We ran PBEsol on monoclinic ZrHf₃N₄ (No. 12) (cell parameters taken from ZrTi₃N₄) and found that its theoretical Eg is 0.00 eV.
We ran PBEsol on γ-CuCl (-2% axial strain in the [001] direction) and found that its V/N is 18.5 A^3/atom. Measurements on unstrained CuCl (F-43m) find a volume of 19.90 Å³/atom (diffraction).
When trigonal SnGeSi₄ (No. 156) is calculated with PBEsol, the E_form is 0.11 eV per atom.
We ran PBE on tetragonal GaAl₆Sb₇ (No. 119) (+0.5% (001) biaxial strain) and found that its hole effective mass mh* harmonically averaged over directions is 0.156 m_e.
When CoAgAl (P3m1) is calculated with PBE, the net spin moment is 0.37 Bohr magnetons per atom.
When orthorhombic MoCoNi₂ (No. 47) is calculated with PBEsol (remark: not the ground state), the net spin moment is 0.00 Bohr magnetons per atom.
When tetragonal TlAlH₄ (No. 140) is calculated with PET-MAD-S 1.6 (machine-learned potential) (remark: without LO-TO splitting), the highest Γ-point phonon frequency is 1909 cm-1.
When chalcopyrite CuGaTe₂ (+1.6% (001) biaxial strain) is calculated with r²SCAN+D3(BJ)-ATM, the strain energy Es is 3.063 meV/atom and the avg. in-plane stress (+ = tension) is 1.141 GPa.
We ran PBE on SnC (P3m1) and found that its hole effective mass mh* harmonically averaged over directions is 0.179 m_e.
We ran r2SCAN on monoclinic SnSiO₄ (No. 4) (remark: doubtful) and found that its hole effective mass mh* harmonically averaged over directions is 5.284 m_e.
We ran PET-OMat-S (machine-learned potential) on 4H-SiC (No. 186) ((0001)-plane biaxial strain: +2.4%, cell clamped out of plane) and found that its strain energy Es is 20.69 meV/atom and its avg. in-plane stress (+ = tension) is 12.43 GPa.
We ran PBEsol on beta-NaS (P63/mmc) (+0.5% biaxial strain in the (0001) plane) (remark: doubtful) and found that its ε(0) is 8.0.